Simulation summary

* AlSb: PW91 volume 30 A^3/atom; vs measured: volume = 28.86 Å³/atom (diffraction)
* Rb3BiCl6 [Fm-3m]: r2SCAN volume 38 A^3/atom
* Hf2WMo3N6 [P3m1], at 2 GPa: PBEsol volume 10 A^3/atom
* BaTaO3 [Pm-3m]: PET-MAD-S 1.6 (machine-learned potential) volume 14 A^3/atom
* Ag2MnSnS4 [I-42m]: MACE-MPA-0 (machine-learned potential) volume 24 A^3/atom
* Pb2ZrSnO6 [Amm2], (100) biaxial strain, ε = -3%: r2SCAN volume 14 A^3/atom
* KLaHf2O6 [Amm2], initial space group Cm: PBE volume 14 A^3/atom
* HgGeAsBi [R3m]: PBE volume 32 A^3/atom